| Crystal | Symmetry | System | Functional | Remark | Result | observed |
|---|---|---|---|---|---|---|
| CrSnSeO4 | No. 2 | - | r²SCAN+U+rVV10 | - | largest atomic moment 2.38 μB; magnetisation 0.00 T; lead of parallel spins over the best other order -57 meV per magnetic atom | - |
| MnV2O4F2 | No. 136 | - | r²SCAN+U | - | volume 10.6 Å³/atom | - |
| Ru2WReO8 | No. 34 | (010)-oriented surface | r2SCAN | - | work function 5.77 eV | - |
| Zn3TeS2 | P31 | - | DD-RSH-CAM with spin-orbit coupling | - | calculated excess of the least direct gap over the band gap by DD-RSH-CAM 0.00 eV | - |
| Cu3ScO6 | No. 14 | - | r2SCAN | - | density 5.57 g/cm³; cohesive energy 4.70 eV/atom | - |
| manganese ferrite (MnFe2O4) | No. 6 | - | r²SCAN+U | - | calculated least direct gap 1.28 eV | - |
| MoGe | No. 129 | NM calculation | r²SCAN+rVV10 | - | volume 15.0 Å³/atom | - |
| InSn2Sb | No. 59 | - | r²SCAN+rVV10 | - | volume 35.0 Å³/atom | - |
| MgBe2H6 | C2/c | - | HSE06 | - | calculated least direct gap 6.09 eV | - |
| La2S3 | R-3c | - | r²SCAN+rVV10 | - | volume 29.4 Å³/atom | La2S3 (Pnma): volume = 25.78 Å³/atom (diffraction) |
| Na7AgPd4Te7Se | No. 8 | - | r2SCAN | - | net magnetic moment 0.00 μB/atom | - |
| molybdenum(III) oxide (Mo2O3) | No. 167 | (10-14)-oriented surface | r2SCAN | - | surface energy 2.28 J/m2 | - |
| Mo2SiO5 | No. 155 | - | r2SCAN | - | formation energy -2.28 eV/atom | - |
| KBaTaReO6 | No. 216 | - | HSE06 | - | volume 12.9 Å³/atom | - |
| Mg3Be4P4S | No. 166 | - | HSE06 | - | calculated band gap 1.76 eV | - |
| Pd3Ge2O5 | No. 12 | - | r2SCAN | the magnetic order is undecided | net magnetic moment 0.05 μB/atom | - |
| Na2RaSiO4 | No. 121 | - | r2SCAN | the crystal is unstable | energy to give off solid SiO2 2.33 eV per formula unit of SiO₂ | - |
| MnFe7B4 | No. 38 | double counting: fixed, bands: pbesol, kelvin: 600 | PBEsol+DMFT at 600 K with a fixed double counting | - | magnetic ions' share of the states at the poorer edge of the gap by DMFT, taken as 0 if there is no gap or a wide band sets it 0.00 % | - |
| YCuGa4 | No. 63 | - | r2SCAN | - | volume 17.4 Å³/atom | - |
| Cu5Sc2AlF24 | No. 10 | - | LDA+U | - | twist of the spin spiral, by the generalised Bloch theorem 140 ° per nm | - |
| orthorhombic barium disilicide | No. 62 | (001)-oriented surface | r2SCAN | - | surface energy 0.48 J/m2 | - |
| Rb3Ti4F16 | No. 115 | - | r2SCAN | the magnetic order is undecided | largest atomic moment 0.52 μB; magnetisation 0.09 T; size of the spin polarisation at Fermi level 100 %; lead of parallel spins over the best other order 0.0 meV per magnetic atom | - |
| Ta2Se5 | No. 12 | - | r²SCAN+rVV10 | - | net magnetic moment 0.00 μB/atom | - |
| TiTaBi2 | No. 12 | - | r²SCAN+rVV10 | - | volume 22.5 Å³/atom | - |